First-principles data

GFN1-xTB (tight binding) run on ordered NbWSe3.5Te0.5 (space group Cm), biaxially strained by +3% in the (100) plane finished: density of states within about 0.4 eV of the Fermi level = 0.558 states/eV per atom, energy relative to the unstrained cell = 11.24 meV/atom, mean in-plane stress, positive in tension = 2.995 GPa
LDA run on HfCrSb2 (space group P-3m1), biaxially strained by +2% in the (0001) plane, cell otherwise fixed finished: density of states within about 0.4 eV of the Fermi level = 0.597 states/eV per atom, largest spin moment on one atom = 2.946 μB, energy relative to the unstrained cell = 11.56 meV/atom, mean in-plane stress, positive in tension = 4.131 GPa
r2SCAN run on Ta2W3NbC6 (space group Cm) finished: density of states within about 0.4 eV of the Fermi level = 0.454 states/eV per atom
PBE+D3(BJ) run on Hf2Ta2TiSe10 (space group P3m1), biaxially strained by +1% in the (0001) plane finished: density of states within about 0.4 eV of the Fermi level = 0.359 states/eV per atom, energy relative to the unstrained cell = 1.826 meV/atom, mean in-plane stress, positive in tension = 1.343 GPa
PBEsol run on PtCu (space group C2/m), ordered, space group C2/m finished: density of states within about 0.4 eV of the Fermi level = 0.658 states/eV per atom, Drude plasma energy (mean over directions) = 4.827 eV, resistivity times mean free path, ρλ (mean over directions) = 11.18 10⁻¹⁶ Ω m², energy relative to the R-3m order = 51.45 meV/atom
GFN1-xTB (tight binding) run on SnSi7C5Ge3 (space group Pm) finished: density of states within about 0.4 eV of the Fermi level = 0.232 states/eV per atom
LDA run on TiVW2N2 (space group C2221), biaxially strained by -3% in the (001) plane, cell otherwise fixed finished: density of states within about 0.4 eV of the Fermi level = 0.386 states/eV per atom, energy relative to the unstrained cell = 49.35 meV/atom, mean in-plane stress, positive in tension = -25.52 GPa
PBEsol run on Li4Ru3NiO8 (space group R-3m) finished: density of states within about 0.4 eV of the Fermi level = 0.463 states/eV per atom, spin polarisation near the Fermi level = -48.51 %, largest spin moment on one atom = 1.545 μB
GFN1-xTB (tight binding) run on Ge3Si2C (space group Cm), sheared by +4.5% between the [001] and [010] axes (remark: doubtful: the cells may differ in a second way, such as a distortion that only some of them made, so their differences needn't come from the stated change) finished: density of states within about 0.4 eV of the Fermi level = 0.111 states/eV per atom, energy relative to the unstrained cell = 2.764 meV/atom
PBE run on Ta2VC3 (space group C2/c), sheared by +2.25% between the [100] and [010] axes finished: density of states within about 0.4 eV of the Fermi level = 0.436 states/eV per atom
PW91 run on Cu12Sn2SiGe (space group Fmm2) finished: density of states within about 0.4 eV of the Fermi level = 0.260 states/eV per atom
GFN1-xTB (tight binding) run on TaW2MoS8 (space group P3m1) finished: density of states within about 0.4 eV of the Fermi level = 0.237 states/eV per atom, shear modulus (Hill average) = 27.27 GPa, Young's modulus (Hill average) = 71.02 GPa, elastic constant C11 = 176.2 GPa, elastic constant C12 = 42.89 GPa, elastic constant C13 = 13.54 GPa
RPBE run on TiTaMoCo9 (space group P4mm) finished: density of states within about 0.4 eV of the Fermi level = 1.002 states/eV per atom
LDA run on Zr2CN (space group P3m1) finished: density of states within about 0.4 eV of the Fermi level = 0.251 states/eV per atom
LDA run on W2Mo2Ge3Si5 (space group Pm) finished: density of states within about 0.4 eV of the Fermi level = 0.178 states/eV per atom
LDA run on Nb2Si4C5 (space group R-3m) finished: density of states within about 0.4 eV of the Fermi level = 0.218 states/eV per atom
rev-vdW-DF2 run on AlB3N4 (space group P-6m2) finished: density of states within about 0.4 eV of the Fermi level = 0.147 states/eV per atom
r2SCAN run on Pb3Si3C4Ge2 (space group P3m1) finished: density of states within about 0.4 eV of the Fermi level = 0.164 states/eV per atom
PBEsol run on La4FeCuO8 (space group Cmmm), biaxially strained by +1.6% in the (010) plane, cell otherwise fixed (remark: doubtful) finished: density of states within about 0.4 eV of the Fermi level = 0.097 states/eV per atom, spin polarisation near the Fermi level = -15.85 %
PBEsol run on TaNb5N6 (space group P-62m), -1.6% biaxial strain in the (0001) plane finished: density of states within about 0.4 eV of the Fermi level = 0.184 states/eV per atom, energy relative to the unstrained cell = 13.38 meV/atom, mean in-plane stress, positive in tension = -12.85 GPa
rev-vdW-DF2 run on ordered SnSe0.5Te1.5 (space group P3m1) (remark: doubtful) finished: density of states within about 0.4 eV of the Fermi level = 0.575 states/eV per atom
LAK run on cobalt pentlandite (Co9S8), -3% uniaxial deformation along [001], cell otherwise fixed finished: density of states within about 0.4 eV of the Fermi level = 0.405 states/eV per atom
PBEsol run on FeTe (space group F-43m) (remark: not the ground state) finished: density of states within about 0.4 eV of the Fermi level = 1.924 states/eV per atom, spin polarisation near the Fermi level = -57.72 %, largest spin moment on one atom = 2.268 μB, energy relative to the P63/mmc structure = 448.9 meV/atom [lab value: FeTe (P4/nmm): ordered moment = 2 μB (for Fe, approximate, slightly off-stoichiometric)]
LDA run on SnZrGe2Se8 (space group Pmm2), 2 GPa finished: density of states within about 0.4 eV of the Fermi level = 0.463 states/eV per atom
PBE run on Hf2NbSiO8 (space group P-4m2), 1.5 GPa (remark: doubtful) finished: density of states within about 0.4 eV of the Fermi level = 0.225 states/eV per atom
PBEsol run on TiPO4 (space group Cmcm), biaxially strained by +1% in the (010) plane (remark: doubtful) finished: density of states within about 0.4 eV of the Fermi level = 0.275 states/eV per atom
PBEsol run on L10 CoPt (space group P4/mmm), spins alternating (100) planes finished: density of states within about 0.4 eV of the Fermi level = 1.545 states/eV per atom, largest spin moment on one atom = 1.641 μB, energy relative to the ferromagnetic start = 97.40 meV per Co atom [lab value: CoPt (P4/mmm): ordered moment = 1.7 μB (for Co, on a powder)]
PBEsol run on ordered W0.5Mo0.5B2 (space group P-3m1), P-3m1-ordered, unlike-pair fraction 0% finished: density of states within about 0.4 eV of the Fermi level = 0.285 states/eV per atom, energy relative to the P-3m1 order with 14% unlike pairs = 1.908 meV/atom
PBEsol run on Ta3W3C4 (space group P3m1) finished: density of states within about 0.4 eV of the Fermi level = 0.412 states/eV per atom
r2SCAN run on Th2FeN3 (space group Immm) finished: density of states within about 0.4 eV of the Fermi level = 0.391 states/eV per atom
PBE run on Na2FeCdAs2 (space group P-4m2), ferromagnetically ordered finished: density of states within about 0.4 eV of the Fermi level = 0.642 states/eV per atom, spin polarisation near the Fermi level = -64.13 %, largest spin moment on one atom = 2.861 μB
LAK run on W2MoReS8 (space group Pmm2), constrained to the W2MoReSe8 lattice finished: density of states within about 0.4 eV of the Fermi level = 0.217 states/eV per atom